| formula | space group | case | method | remark | result | experiment |
|---|---|---|---|---|---|---|
| GeSi7 | Pmm2 | - | SevenNet-l3i5 (machine-learned potential) | - | G_Hill 46.13 GPa; modulus of elasticity (Hill average) 118.0 GPa; Poisson's ratio (Voigt–Reuss–Hill average) 0.279; hardness (Vickers, empirical estimate) 6.965 GPa; polycrystalline longitudinal elastic wave velocity v_l 7.481 km s⁻¹; transverse acoustic velocity v_T in polycrystalline form 4.144 km s⁻¹ | - |
| InNa7O4 | Cmmm | - | SevenNet-l3i5 (machine-learned potential) | - | G_Hill 12.10 GPa; modulus of elasticity (Hill average) 31.63 GPa; Poisson's ratio (Voigt–Reuss–Hill average) 0.307; polycrystalline longitudinal elastic wave velocity v_l 4.017 km s⁻¹; transverse acoustic velocity v_T in polycrystalline form 2.120 km s⁻¹; Debye temperature Θ_D from the average sound velocity 272.0 K | - |
| Pb3SeTe2 | P-6m2 | - | rev-vdW-DF2 | - | G_Hill 17.95 GPa; modulus of elasticity (Hill average) 46.92 GPa; elastic stiffness c11 55.69 GPa; elastic stiffness c12 30.43 GPa; elastic stiffness c13 30.07 GPa | - |
| Na2Cu2MoO6 | C2 | - | PET-OMat-S (machine-learned potential) | - | G_Hill 38.36 GPa; modulus of elasticity (Hill average) 96.35 GPa; Poisson's ratio (Voigt–Reuss–Hill average) 0.256; polycrystalline longitudinal elastic wave velocity v_l 5.189 km s⁻¹; transverse acoustic velocity v_T in polycrystalline form 2.971 km s⁻¹; Debye temperature Θ_D from the average sound velocity 421.4 K | - |
| magnesium silicon arsenide (MgSiAs2) | Pna21 | - | PET-OMat-S (machine-learned potential) | - | G_Hill 27.55 GPa; modulus of elasticity (Hill average) 71.22 GPa; Poisson's ratio (Voigt–Reuss–Hill average) 0.292; polycrystalline longitudinal elastic wave velocity v_l 5.204 km s⁻¹; transverse acoustic velocity v_T in polycrystalline form 2.818 km s⁻¹; Debye temperature Θ_D from the average sound velocity 323.7 K | - |
| Cs3RbLi2In2I12 | R3m | - | PET-MAD-S 1.6 (machine-learned potential) | - | G_Hill 6.40 GPa; modulus of elasticity (Hill average) 16.54 GPa; elastic stiffness c11 26.97 GPa; elastic stiffness c12 8.65 GPa; elastic stiffness c13 5.68 GPa; elastic stiffness c33 25.15 GPa | - |
| Cd2SiMoO7 | Cm | - | PBEsol | - | G_Hill 31.99 GPa; modulus of elasticity (Hill average) 86.48 GPa; Poisson's ratio (Voigt–Reuss–Hill average) 0.352; polycrystalline longitudinal elastic wave velocity v_l 5.253 km s⁻¹; transverse acoustic velocity v_T in polycrystalline form 2.513 km s⁻¹ | - |
| ZrMo3N4 | P2/m | - | PET-MAD-S 1.6 (machine-learned potential) | - | G_Hill 172.1 GPa; modulus of elasticity (Hill average) 427.8 GPa; Poisson's ratio (Voigt–Reuss–Hill average) 0.243; polycrystalline longitudinal elastic wave velocity v_l 7.702 km s⁻¹; transverse acoustic velocity v_T in polycrystalline form 4.486 km s⁻¹; Debye temperature Θ_D from the average sound velocity 675.2 K | - |
| Ba2Pd4PAs3 | P4mm | - | PET-OMat-S (machine-learned potential) | - | G_Hill 25.78 GPa; modulus of elasticity (Hill average) 67.47 GPa; elastic stiffness c11 123.5 GPa; elastic stiffness c12 23.77 GPa; elastic stiffness c13 42.30 GPa; elastic stiffness c33 73.18 GPa | - |
| cuprous sulfide (Cu2S) | Cmcm | - | PBE | - | G_Hill 19.68 GPa; modulus of elasticity (Hill average) 52.15 GPa; Poisson's ratio (Voigt–Reuss–Hill average) 0.325; polycrystalline longitudinal elastic wave velocity v_l 3.817 km s⁻¹; transverse acoustic velocity v_T in polycrystalline form 1.943 km s⁻¹; Debye temperature Θ_D from the average sound velocity 252.6 K | Cu2S (α, orthorhombic): Debye temperature 300 K |
| fluorite-type BaBr2 | Fm-3m | - | PBE | - | G_Hill 9.12 GPa; modulus of elasticity (Hill average) 24.33 GPa; elastic stiffness c11 43.83 GPa; elastic stiffness c12 14.62 GPa; elastic stiffness c44 6.59 GPa | - |
| MgZnSiO4 | I212121 | - | rigid-ion Morse (force field) | - | G_Hill 38.28 GPa; modulus of elasticity (Hill average) 104.6 GPa; Poisson's ratio (Voigt–Reuss–Hill average) 0.366; polycrystalline longitudinal elastic wave velocity v_l 6.942 km s⁻¹; transverse acoustic velocity v_T in polycrystalline form 3.190 km s⁻¹; Debye temperature Θ_D from the average sound velocity 474.6 K | - |
| YScSi2O7 | C2/m | C2 order with 67% unlike pairs | MACE-MPA-0 (machine-learned potential) | - | G_Hill 62.21 GPa; modulus of elasticity (Hill average) 162.5 GPa; frequency of the highest optical mode at Γ in the computed cell 1039 cm^-1; relative energy vs. the C2 ordering with 100% heteroatomic pairs 1.398 meV/atom; Poisson's ratio (Voigt–Reuss–Hill average) 0.306; polycrystalline longitudinal elastic wave velocity v_l 7.836 km s⁻¹ | - |
| CoCu2Al | P4mm | - | EAM (force field) | doubtful: it relaxed to a cell whose proportions differ from the given one's by over 8% | G_Hill 31.36 GPa; modulus of elasticity (Hill average) 85.60 GPa; elastic stiffness c11 116.4 GPa; elastic stiffness c12 101.2 GPa; elastic stiffness c13 101.1 GPa; elastic stiffness c33 111.8 GPa | - |
| Mg2CdPb | Pmm2 | - | MACE-MPA-0 (machine-learned potential) | - | G_Hill 7.76 GPa; modulus of elasticity (Hill average) 21.71 GPa; Poisson's ratio (Voigt–Reuss–Hill average) 0.399; polycrystalline longitudinal elastic wave velocity v_l 2.709 km s⁻¹; transverse acoustic velocity v_T in polycrystalline form 1.112 km s⁻¹; Debye temperature Θ_D from the average sound velocity 129.3 K | - |
| dimagnesium stannide (Mg2Sn) | Fm-3m | lattice fixed to that of Mg2Ge | PBEsol | - | G_Hill 37.28 GPa; modulus of elasticity (Hill average) 97.61 GPa; elastic stiffness c11 126.9 GPa; elastic stiffness c12 64.28 GPa; elastic stiffness c44 41.91 GPa; Poisson's ratio (Voigt–Reuss–Hill average) 0.309 | - |
| HfNbN2 | P3m1 | - | MACE-MPA-0 (machine-learned potential) | doubtful: it relaxed to a cell whose proportions differ from the given one's by over 8% | G_Hill 38.61 GPa; modulus of elasticity (Hill average) 108.9 GPa; elastic stiffness c11 269.9 GPa; elastic stiffness c12 178.0 GPa; elastic stiffness c13 184.2 GPa; elastic stiffness c33 213.4 GPa | - |
| InGaSb2 | P3m1 | on the lattice of InAlSb2 | PET-OMat-S (machine-learned potential) | - | G_Hill 21.03 GPa; modulus of elasticity (Hill average) 53.60 GPa; elastic stiffness c11 68.74 GPa; elastic stiffness c12 28.33 GPa; elastic stiffness c13 19.62 GPa; elastic stiffness c33 83.79 GPa | - |
| Te2MoO9 | P4/mmm | - | CHGNet 0.3.0 (machine-learned potential) | - | G_Hill 97.45 GPa; modulus of elasticity (Hill average) 245.3 GPa; elastic stiffness c11 471.8 GPa; elastic stiffness c12 15.47 GPa; elastic stiffness c13 16.05 GPa; elastic stiffness c33 485.9 GPa | - |
| Mg2Sn2GeO8 | C2/m | - | MACE-MPA-0 (machine-learned potential) | - | G_Hill 49.10 GPa; modulus of elasticity (Hill average) 130.3 GPa; Poisson's ratio (Voigt–Reuss–Hill average) 0.327; polycrystalline longitudinal elastic wave velocity v_l 6.298 km s⁻¹; transverse acoustic velocity v_T in polycrystalline form 3.192 km s⁻¹; Debye temperature Θ_D from the average sound velocity 454.2 K | - |
| Rb3Cl2Br | P-6m2 | - | PBE+D3(BJ) | - | G_Hill 6.50 GPa; modulus of elasticity (Hill average) 17.18 GPa; elastic stiffness c11 20.78 GPa; elastic stiffness c12 13.83 GPa; elastic stiffness c13 10.64 GPa | - |
| LiAsI4 | C2/m | - | PET-OMAD-S+D3(BJ) (machine-learned potential) | - | G_Hill 14.28 GPa; modulus of elasticity (Hill average) 35.57 GPa; Poisson's ratio (Voigt–Reuss–Hill average) 0.246 | - |
| tin(IV) nitride (Sn3N4) | I-43d | - | PBEsol | - | G_Hill 40.10 GPa; modulus of elasticity (Hill average) 102.4 GPa; ΔE relative to P63/m 7.53 meV/atom | Sn3N4 (γ, spinel, Fd-3m): shear modulus 64 GPa (nanoindentation) |
| Sn2Pb5Si | R3m | - | PET-OMAD-S (machine-learned potential) | - | G_Hill 11.76 GPa; modulus of elasticity (Hill average) 31.56 GPa; elastic stiffness c11 49.79 GPa; elastic stiffness c12 24.82 GPa; elastic stiffness c13 23.05 GPa; elastic stiffness c33 57.86 GPa | - |
| Sn2SSe | R-3m | - | SevenNet-0 (machine-learned potential) | - | G_Hill 19.18 GPa; modulus of elasticity (Hill average) 51.15 GPa; elastic stiffness c11 75.55 GPa; elastic stiffness c12 34.22 GPa; elastic stiffness c13 44.14 GPa; elastic stiffness c33 64.41 GPa | - |
| Cd6S5Se | Cm | - | MACE-MPA-0 (machine-learned potential) | - | G_Hill 14.62 GPa; modulus of elasticity (Hill average) 39.88 GPa | - |
| Sc2InGaO6 | R3 | - | PBEsol | - | G_Hill 76.44 GPa; modulus of elasticity (Hill average) 201.5 GPa; elastic stiffness c11 315.5 GPa; elastic stiffness c12 156.8 GPa; elastic stiffness c13 121.0 GPa | - |
| Ba2NbSnO6 | P4/mmm | - | SevenNet-0 (machine-learned potential) | - | G_Hill 71.56 GPa; modulus of elasticity (Hill average) 178.1 GPa; elastic stiffness c11 223.4 GPa; elastic stiffness c12 57.27 GPa; elastic stiffness c13 64.22 GPa; elastic stiffness c33 228.5 GPa | - |
| SnSi3 | P3m1 | lattice fixed to that of GeSi3 | PET-OMat-S (machine-learned potential) | - | G_Hill 34.78 GPa; modulus of elasticity (Hill average) 94.37 GPa; elastic stiffness c11 157.2 GPa; elastic stiffness c12 86.28 GPa; elastic stiffness c13 74.03 GPa; elastic stiffness c33 207.6 GPa | - |
| InGaAlP3 | P3m1 | - | GFN1-xTB (tight binding) | - | G_Hill 33.24 GPa; modulus of elasticity (Hill average) 86.28 GPa; elastic stiffness c11 119.6 GPa; elastic stiffness c12 48.36 GPa; elastic stiffness c13 42.34 GPa; elastic stiffness c33 135.9 GPa | - |
| Cs2TaNbO6 | Pmm2 | - | SevenNet-l3i5 (machine-learned potential) | - | G_Hill 30.72 GPa; modulus of elasticity (Hill average) 79.75 GPa | - |
| α-quartz SiO2 | P3221 | - | rigid-ion Morse (force field) | - | G_Hill 40.73 GPa; modulus of elasticity (Hill average) 90.07 GPa; elastic stiffness c11 86.59 GPa; elastic stiffness c12 8.89 GPa; elastic stiffness c13 11.80 GPa; elastic stiffness c33 106.4 GPa | shear modulus 45 GPa (quartz), Young's modulus 76 GPa (quartz, single crystal, whisker, along whisker axis), C11 86.8 GPa (quartz, trigonal, single crystal, 298 K), C12 6.99 GPa (α-quartz, single crystal, 298 K), C13 11.9 GPa (experiment quoted from Kushibiki et al.), C33 106.1 GPa (quartz, single crystal) |